Calculated properties

BI₃ (P6₃/m), under 6 GPa; HSE06+D3; softest optical mode frequency at q = 0 (negative if unstable): 49.04 cm^-1
scheelite-type ScVO4 (I41/a), +0.75% biaxial strain in the (001) plane; DFT-PBEsol; static dielectric constant: 24.2
TiV3 (Cmcm); DFT (LDA); computed band gap Eg: 0.00 eV
RbH2I (Pmmn); EV93; computed smallest valence-to-conduction band gap at the same k-point: 4.884 eV
BaHfAs₂O₈ (C2/m), under 8 GPa; HSEsol; computed smallest valence-to-conduction band gap at the same k-point: 5.886 eV
CaTeF6 (Fm-3m); WC; electron effective mass: 1.16 m_0
SiGe₄C (I-4m2), under 3 GPa; DFT-PBEsol; softest optical mode frequency at q = 0 (negative if unstable): 72.34 cm^-1
MgHf₂Rh (P4mm), under 6 GPa; CHGNet 0.3.0 (machine-learned potential); average volume per atom: 18.3 A^3/atom
NaBeSb (P6₃/mmc); PET-OMat-S+D3(BJ) (machine-learned potential); average volume per atom: 21.8 A^3/atom [measured: volume = 23.10 Å³/atom (diffraction)]
NaYSeTe (I2₁2₁2₁), (001) biaxial strain, ε = +1.6%; PET-MAD-S 1.6 (machine-learned potential); average volume per atom: 33.6 A^3/atom
BaSrPdAg (Amm2), (001) biaxial strain, ε = -2%; hybrid DFT (HSE06); softest optical mode frequency at q = 0 (negative if unstable): 61.34 cm^-1
AlInSi₂O₇ (C2); r2SCAN-L; average volume per atom: 10.7 A^3/atom
Fe₂Pd₇ (Fmmm); DFT-PBEsol; net spin moment: 0.95 μB per atom
TaNbP₂ (Pmm2); PET-OMat-S (machine-learned potential); E_f: -0.95 eV/atom
4H-SiC (P63mc), -1% biaxial strain in the (11-20) plane; MEAM (force field); average volume per atom: 10.2 A^3/atom [measured: unstrained SiC (R3m): volume = 10.33 Å³/atom (diffraction)]
RbAsCl₃F (P1), (001) biaxial strain, ε = -1.5%; DFT-PBEsol; strain energy per atom: 0.576 meV per atom; mean in-plane stress σ∥ (positive = tensile): -0.210 GPa